Simulation summary

Q: What does Stillinger-Weber (force field) give for Cd$_2$HgS$_3$ (space group P6$_3$mc, hexagonal)?
A: The mean atomic volume is 24.9 A^3/atom.

Task: estimate the MACE-MPA-0 (machine-learned potential) result for CuNiSn (space group P4/nmm).
Answer: mean atomic volume 15.6 A^3/atom

Task: estimate the r²SCAN0 result for zinc-blende HgS.
Answer: mean atomic volume 25.5 A^3/atom
In the lab, it shows a volume of 25.05 Å³/atom (diffraction).

Q: What does SevenNet-l3i5 (machine-learned potential) give for CdZn$_3$O$_4$ (space group R3m, rhombohedral)?
A: The mean atomic volume is 13.5 A^3/atom.

Task: estimate the PET-OMat-S (machine-learned potential) result for orthorhombic CsSnBr3 (space group Pnma).
Answer: mean atomic volume 39.5 A^3/atom

Task: estimate the HISS result for LuSc3B8 (space group P6/mmm).
Answer: mean atomic volume 10.2 A^3/atom

Q: What does r2SCAN give for Ga (space group R$\bar{3}$m, rhombohedral) (at 1 GPa)?
A: The mean atomic volume is 21.3 A^3/atom.
When Ga (Cmcm) at ambient pressure is measured, the volume is 18.68 Å³/atom (257 K, diffraction).

Q: What does SG4 give for Mg$_2$ScNi$_3$ (space group P4/mmm, tetragonal)?
A: The mean atomic volume is 14.3 A^3/atom.

Q: What does LDA give for NaZnAsO$_4$ (space group I$\bar{4}$, tetragonal) (remark: doubtful: it relaxed to a cell whose proportions differ from the given one's by over 8%)?
A: The mean atomic volume is 13.2 A^3/atom.

Task: estimate the HSE06 result for MnP-type NiSi (space group Pnma, orthorhombic).
Answer: mean atomic volume 11.8 A^3/atom
Experiment gives NiSi (Pnma) a volume of 12.10 Å³/atom (diffraction).

Task: estimate the r2SCAN result for RbMgAsBr$_5$Cl (space group P1, triclinic).
Answer: mean atomic volume 34.3 A^3/atom

Task: estimate the optB88-vdW result for Li3Zn (space group I4/mmm).
Answer: mean atomic volume 15.6 A^3/atom